First-principles data

CrSnTe₃, 2D slab by PW91 -> largest spin moment on one atom 3.470 μB
Bi₂Y (No. 64) by SevenNet-0 (machine-learned potential) -> shear modulus (Hill average) 12.90 GPa, Young's modulus (Hill average) 35.84 GPa, highest zone-centre vibration of the computed cell 97.15 cm⁻¹, Poisson's ratio (Hill average) 0.390, longitudinal speed of sound in a polycrystal 2.794 km/s, transverse speed of sound in a polycrystal 1.188 km/s
TiMo4Cr3N8 (P3m1), -1.5% biaxial strain in the (0001) plane by MACE-MPA-0 (machine-learned potential) -> energy relative to the unstrained cell 8.979 meV/atom, mean in-plane stress, positive in tension -10.54 GPa
Sr2SnRuO6 (I4/m) by AM05 -> net magnetic moment 0.20 μB per atom
C₂In₂Mn₃Re₃ (No. 115), -4.5% equibiaxial strain in (001) by GGA-PBEsol (remark: not the ground state) -> net magnetic moment 0.60 μB per atom
Fe₂MnPd₄Pt₅ (No. 25), +2% [010] uniaxial strain by GGA-PBEsol -> lattice constant a 3.814 Å, lattice constant b 3.928 Å, lattice constant c 11.48 Å, density 15.14 g/cm³, mean distance to the nearest neighbour 2.690 Å, shortest distance from Pd to its first shell of neighbours 2.679 Å
GeN₄Sn₂ (No. 6) by GGA-PBEsol -> density 5.849 g/cm³, mean distance to the nearest neighbour 1.939 Å, lattice constant a 8.458 Å, lattice constant b 3.306 Å, lattice constant c 8.484 Å, β of the conventional cell 118.8 °
zinc-blende magnesium selenide by SevenNet-0 (machine-learned potential) -> bulk modulus 48 GPa [measured: MgSe (Fm-3m): bulk modulus 62.8 GPa (powder, energy-dispersive X-ray diffraction under pressure)]
Eu₂Ir₃Pb₅ (No. 36) by PBE+U -> volume 24.7 Å³ per atom
NbV3O8 (P2/m) by GGA-PBE -> mean distance from the V site to its 6 nearest neighbours 1.973 Å
ordered W₀.₅Mo₀.₅Se₃ (No. 123) by GGA-PBEsol -> volume 29.2 Å³ per atom
cubic lanthanum aluminate, +2% equibiaxial strain in (111) by GGA-PBEsol (remark: doubtful) -> hole mass (harmonic mean over directions) 0.912 m_e
MoCrSe6 (Fm-3m) by PET-OMat-S (machine-learned potential) -> lowest optical phonon at the zone centre (negative if imaginary) -181.7 cm⁻¹
LaNa₂O₄Y (No. 12), -1% [100] uniaxial strain by HSE06@PBE -> computed band gap 5.56 eV
orthorhombic Al₆Mn, +1.5% equibiaxial strain in (001) by GGA-PBE -> volume 15.6 Å³ per atom
ordered Mg₂Ge₀.₅Si₀.₅O₄ (No. 12) by MACE-MPA-0 (machine-learned potential) -> shear modulus (Hill average) 78.54 GPa, Young's modulus (Hill average) 199.8 GPa, Poisson's ratio (Hill average) 0.272, longitudinal speed of sound in a polycrystal 8.193 km/s, transverse speed of sound in a polycrystal 4.587 km/s, elastic Debye temperature 697.4 K
Bi₂GeI₂P₂ (No. 166) by vdW-DF-cx (remark: doubtful: the gap is so narrow that the bands may be crossed or inverted) -> computed band gap 0.13 eV
Lu3ScN (Pm-3m), at 1.5 GPa by GGA-PBEsol -> density of states within about 0.2 eV of the Fermi level 1.235 states/eV per atom
PtRh (No. 166), -1.5% equibiaxial strain in (101̄0) by LDA (VWN) -> density of states within about 0.2 eV of the Fermi level 1.611 states/eV per atom, mean Fermi velocity 4.475 10⁵ m/s
ordered MoS₀.₇₅Se₁.₂₅ (No. 156) by HSE03 -> computed band gap 0.91 eV
orthorhombic perovskite rubidium niobate, -3% equibiaxial strain in (001) by PET-OMat-S (machine-learned potential) -> energy relative to the unstrained cell 21.52 meV/atom, mean in-plane stress, positive in tension -8.089 GPa
ordered RuGe₀.₂₅Si₀.₇₅ (No. 146) by PET-OMat-S (machine-learned potential) (remark: without LO-TO splitting) -> highest zone-center phonon frequency 420 cm⁻¹
SnS2, sheet, +3% biaxial strain in its plane by GGA-PBE -> computed band gap 1.61 eV
Sn2Hg3Se4Te (I4mm) by PET-MAD-S 1.6 (machine-learned potential) -> formation energy -0.23 eV per atom
NWZr (No. 8) by SCAN (remark: doubtful: it includes the strain energy of another functional's geometry) -> formation energy -0.81 eV per atom
NiFe2 (Fm-3m) by HSE -> net magnetic moment 2.39 μB per atom
CuNbO₃ (No. 148) by r²SCAN (remark: doubtful: it includes the strain energy of another functional's geometry) -> energy relative to the R-3c structure 22.88 meV/atom
potassium tetrafluoroaluminate (No. 119) by PET-MAD-S 1.6+D3(BJ) (machine-learned potential) -> bulk modulus 29 GPa
AlAsIn₂Sb₂ (No. 156) by SevenNet-0 (machine-learned potential) -> formation energy -0.17 eV per atom
AuCu₄In₃ (No. 187), in the AuPd₄In₃ lattice by DFT-LDA -> density of states within about 0.2 eV of the Fermi level 0.348 states/eV per atom
O₈Ti₃W (No. 12), +1% equibiaxial strain in (001) by DFT-LDA (remark: doubtful) -> energy relative to the unstrained cell 1.777 meV/atom, mean in-plane stress, positive in tension 2.821 GPa
ordered In₁.₅Al₀.₅O₃ (No. 146) by MACE-MPA-0 (machine-learned potential) -> formation energy -2.04 eV per atom